First-principles data

Formula  Space group  Case  Theory  Remark  Result  measured
GaAl3P2As2  Pmm2, #25  -  SCAN+rVV10  -  cell volume per atom 21.4 A^3/atom  -
BaAu2SiTe3Se  P1, #1  +1.6% strain along the [100] axis, no transverse cell relaxation  r²SCAN  without LO-TO splitting  highest-frequency Γ mode without LO–TO splitting 380 cm-1  -
Cd2VO4  C2/m, #12  -  r²SCAN  -  E_form -1.72 eV atom⁻¹  -
BaCaBiTaO6  R3, #146  -  r2SCAN+D3(BJ)  -  minimum optical phonon frequency ω_min at the Γ point (imaginary modes negative) 93.12 cm-1; average high-frequency dielectric constant 4.900; static refractive index n(0) averaged over directions 2.214; optical anisotropy Δn (ne − no) -0.063  -
vacancy-ordered double perovskite Cs2PdI6  -  -  r²SCAN  -  density ρ 4.922 g/cm3; mean distance to the closest neighbouring atom 3.016 angstrom; a 11.52 angstrom; average first-shell bond length around the I site 2.713 angstrom  a = 11.332 Å (single crystal, single-crystal X-ray diffraction)
LuSbBr6  C2  -  HSE06+D3  -  theoretical energy gap 3.90 eV  -
strontium oxide (SrO)  P6_3/mmc, #194  initially wurtzite  LDA  -  low-frequency dielectric constant 9.5  SrO (Fm-3m): static permittivity = 13
Mg3In2O6  R3m, #160  -  r2SCAN+D3(BJ)-ATM  -  E_form -2.36 eV atom⁻¹  -